Computed values

crystal  symmetry  case  experiment  method  remark  result
Ge1 Pt1 S1  P2₁3, No. 198  -  -  r2SCAN+SOC  -  orientationally averaged effective hole mass (harmonic average) 0.339 m0
B-type scandia  -  +1.5% [001] uniaxial strain, lateral dimensions fixed  -  DFT (PBEsol)  -  strain energy 2.748 meV per atom; applied uniaxial stress (σ > 0 for tension) 5.274 GPa
Ag2 Be1 Ge1 S4  I-42m, No. 121  -  -  DFT (PBEsol)  -  softest optical mode frequency at q = 0 (negative if unstable) 51.90 cm⁻¹
S1 Se3 Sn1 Zr1  P3m1, No. 156  under 1 GPa pressure  -  HSE06+D3  without LO-TO splitting  highest phonon wavenumber at q = 0 (without LO–TO splitting) 321 cm⁻¹
As1 Mg2 P3  C2, No. 5  -  -  DFT (LDA)  -  orientationally averaged effective hole mass (harmonic average) 0.279 m0
As4 Ni3 Pd1 Zn4  P-43m, No. 215  -  -  LAK  doubtful: it includes the strain energy of another functional's geometry  excess enthalpy over a mechanical mixture of F-43m NiZnAs and F-43m PdZnAs -3.245 meV per atom
C3 Ge2 Si5  Imm2, No. 44  -  -  optB88-vdW  -  near-Fermi-level density of states (DOS, window half-width ≈ 0.4 eV) 0.169 states/eV per atom
SnGe12Si3  P3m1  -1.5% biaxial strain in the (0001) plane  -  GFN1-xTB (tight binding)  -  volume 23.8 Å3/atom
Cu2 La1 Mg1  Fm-3m, No. 225  (111) in-plane biaxial strain of +3.6%  -  DFT (r2SCAN)  -  unit-cell parameter a 6.967 angstrom; ρ 5.720 g/cm³; mean nearest-neighbour distance 2.783 angstrom; shortest Mg nearest-neighbour distance 2.706 angstrom; longest Mg bond length in the first coordination shell 3.120 angstrom; strain component in the direction normal to (111) -3.368 %
Cs1 H5 K2 Rb2  C2/m, No. 12  -  -  DFT (LDA)  -  orientationally averaged effective hole mass (harmonic average) 0.679 m0
Cl2 K1 Rb1  Fm-3m, No. 225  -  K0.5Rb0.5Cl (alloy, rock salt, Fm-3m): Poisson's ratio = 0.288 (300 K, Hill average from single-crystal constants, resonance), longitudinal speed of sound = 3.393 km/s (300 K, Hill average from single-crystal constants, resonance), transverse speed of sound = 1.851 km/s (300 K, Hill average from single-crystal constants, resonance), Debye temperature = 191 K (300 K, from elastic constants, Hill average from single-crystal constants, resonance)  DFT (LDA)  -  elastic tensor component C44 11.10 GPa; ν_VRH 0.278; aggregate compressional wave velocity VP 3.873 km s⁻¹; transverse wave speed cT in a polycrystalline solid 2.146 km s⁻¹; elastic Debye temperature θD 241.3 K
marcasite FeTe2  Pnnm  at 1.5 GPa  FeTe2 (Pnnm) at ambient pressure: volume = 21.44 Å³/atom (diffraction)  mBEEF  -  volume 20.2 Å3/atom
Ni1 Ru2 W1  I4/mmm, No. 139  -  -  DFT (r2SCAN)  -  unit-cell parameter a 3.862 angstrom; lattice parameter c 7.195 angstrom; ρ 13.76 g/cm³; mean nearest-neighbour distance 2.639 angstrom
Hf1 N6 Zr5  P4/mmm, No. 123  -  -  WC  -  near-Fermi-level density of states (DOS, window half-width ≈ 0.4 eV) 0.316 states/eV per atom
Cu2 La1 Si1  R-3m, No. 166  -  -  DFT (r2SCAN)  -  ρ 6.590 g/cm³; mean nearest-neighbour distance 2.570 angstrom; unit-cell parameter a 4.091 angstrom; lattice parameter c 15.34 angstrom; ⟨d⟩ from the Cu site to its 6 NNs 2.483 angstrom
CsAuBr6  R-3  -  -  DFT (r2SCAN)  doubtful  orientationally averaged effective hole mass (harmonic average) 2.020 m0
Hg1 Mg3 Te4  Pm, No. 6  -  -  DFT (LDA)  -  orientationally averaged effective hole mass (harmonic average) 0.280 m0
TaIrCoAl  R3m  -1% biaxial strain in the (110) plane  -  PBEsol+DMFT  -  computed band gap Eg 0.00 eV
layered hexagonal MgMoN₂  -  (10-10) in-plane biaxial strain of -4.5%, no out-of-plane cell relaxation  -  AM05  -  strain energy 85.80 meV per atom; mean in-plane normal stress in the tension-positive convention -35.19 GPa
Cd1 Cl6 P1 Tl1  P312, No. 149  -  -  MGGAC  -  computed band gap Eg 2.94 eV
Ni1 Pd4  C2/m, No. 12  -  -  DFT (r2SCAN)  doubtful  magnetization M 0.49 μB/atom
Be1 Hg1 Te3 Zn1  P3m1, No. 156  -  -  TASK  -  average electron effective mass 0.14 m0
As1 Cu1 Na5 Sb1  R3m, No. 160  -  -  DFT (PBEsol)  without LO-TO splitting  highest phonon wavenumber at q = 0 (without LO–TO splitting) 284 cm⁻¹
Co3 Mg1 Ni1 Sc1  R3m, No. 160  -  -  DFT (PBEsol)  -  formation energy per atom -0.26 eV atom⁻¹